GGA-PBEsol run on K2TaNbO6 (P4/mmm), +4.5% shear strain between [110] and [001] finished: theoretical Eg^dir = 1.954 eV
HSE06@PBE run on Li2O (lithium oxide) (Fm-3m), +1% biaxial strain in the (111) plane finished: theoretical Eg^dir = 7.049 eV
revPBE+D3 run on Na2HgF4 (I4/mmm), at 2 GPa finished: theoretical Eg^dir = 3.458 eV
PBE0 run on Na6SbBi (P-6m2), +2% uniaxial strain along [0001], other dimensions held finished: theoretical Eg^dir = 1.122 eV
AM05 run on Pb2ScNbO6 (lead scandium niobate) (Amm2), on the lattice of Pb2InNbO6 finished: theoretical Eg^dir = 2.913 eV; vs measured: unstrained Pb2ScNbO6 (alloy, Pm-3m): band gap = 3.2 eV (optical absorption edge)
GGA-PBEsol run on Al2PAs (R3m) finished: theoretical Eg^dir = 2.123 eV
GGA-PBE run on ZnCd3S4 (Cm) finished: theoretical Eg^dir = 1.129 eV
PBE+D4 run on Ga4AlP2As3 (R3m) finished: theoretical Eg^dir = 0.825 eV
HSE06@PBE run on BaAl2SnO6 (R32), at 7.5 GPa finished: theoretical Eg^dir = 1.711 eV
r2SCANh run on Sc3InGa2N6 (P3m1), -2.4% biaxial strain in the (0001) plane finished: theoretical Eg^dir = 2.492 eV
GW (G0W0@PBE) run on 4H-silicon carbide (P63mc), at 6 GPa finished: theoretical Eg^dir = 4.314 eV; vs measured: SiC (3C, F-43m) at ambient pressure: smallest direct gap = 6.0 eV (298 K)
GLLB-SC run on HfSiC2 (P3m1) finished: theoretical Eg^dir = 1.778 eV